crystal; space group; case; method; result; measured
gallium antimonide; -; two-dimensional (2D) nanosheet, bilayer, parallel stacking, Sb over Ga; r2SCAN+D3(BJ); "unit cell dimension a 3.483 angstrom; mean NN distance 2.751 angstrom; height difference Δz between the highest and lowest atoms 15.05 angstrom; center-to-center interlayer distance 9.333 angstrom"; -
LaTeCl; Pnma; -; PBE; "unit cell dimension a 8.015 angstrom; b lattice parameter 4.533 angstrom; unit-cell edge length c 9.478 angstrom; D_calc 5.824 g/cm3; mean NN distance 3.118 angstrom; mean separation ⟨d⟩ between chlorine and its 12 closest neighbors 3.432 angstrom"; a = 7.952, b = 4.508, c = 9.404 Å (X-ray diffraction, on the paper's own axes)
AsSbSe2Te; -; two-dimensional (2D) nanosheet, double layer, interlayer rotation 180°, Se at the Te top site; PBE+D3(BJ); "unit cell dimension a 3.955 angstrom; mean NN distance 2.771 angstrom; height difference Δz between the highest and lowest atoms 16.52 angstrom; center-to-center interlayer distance 9.574 angstrom"; -
Bi2SeTe2; -; sheet, two layers, parallel, Te over Bi; PBE+D3(BJ); "unit cell dimension a 4.264 angstrom; mean NN distance 3.049 angstrom; height difference Δz between the highest and lowest atoms 17.51 angstrom; center-to-center interlayer distance 10.25 angstrom"; -